Calculated properties

Calculations on HfTiNbVN4 in P2/m, No. 10 with PBE yield an average volume per atom of 10.5 A^3/atom. With optB88-vdW, we obtain for Pd in Fm-3m, No. 225 an elastic stiffness constant C44 of 60.64 GPa. Experiment gives Pd (Fm-3m) a C44 of 71.2 GPa (fcc, 0 K). With r2SCAN, we obtain for Sn2ZnTe3 in P-3m1 a ΔEf of -0.23 eV per atom. Calculations on a two-dimensional (2D) nanosheet of MoS2 (uniaxial ΔL/L0 = +0.8% along the in-plane direction orthogonal to a shortest lattice vector) with SevenNet-l3i5 (machine-learned potential) yield an E_strained − E_unstrained of 0.531 meV atom⁻¹ and an in-plane uniaxial stress (+ tensile, − compressive) of 0.729 N/m. Calculations on Ni2Zn3Si in Fd-3m, No. 227 (P = 9 GPa) with revPBE yield a theoretical band gap of 0.00 eV. With PBEsol, we obtain for rutile SnO2 a harmonic mean of the directional hole effective masses of 1.382 m_e. Calculations on K4SnO4 in P-1, No. 2 (-1.5% biaxial strain in (001), no Poisson relaxation) with MACE-MPA-0 (machine-learned potential) yield an E_strained − E_unstrained of 2.277 meV atom⁻¹ and a mean in-plane stress (negative in compression) of -1.192 GPa. With r²SCAN+rVV10, we obtain for VMo3STe7 in P3m1, No. 156 (remark: doubtful: it includes the strain energy of another functional's geometry) a ΔEf of -0.38 eV per atom. Calculations on NbTa in Pm-3m with PET-OMat-S (machine-learned potential) yield an average volume per atom of 18.3 A^3/atom. With r2SCAN, we obtain for Mo3Al in Immm, No. 71 (shear strain of +3% between the [010] and [001] directions) a theoretical band gap of 0.00 eV. As measured, unstrained Mo3Al (Pm-3n) has a band gap of 0 eV (a metal, no gap). With HSE06@PBE, we obtain for β-Li2BeSiO4 (uniaxial ε_[010] = +2.25%, ε⊥ = 0) a theoretical band gap of 7.71 eV. With PBEsol, we obtain for FeMgO2 in C2/m (remark: not the ground state) an average distance from the Mg site to its 6 nearest neighbors of 2.082 Å.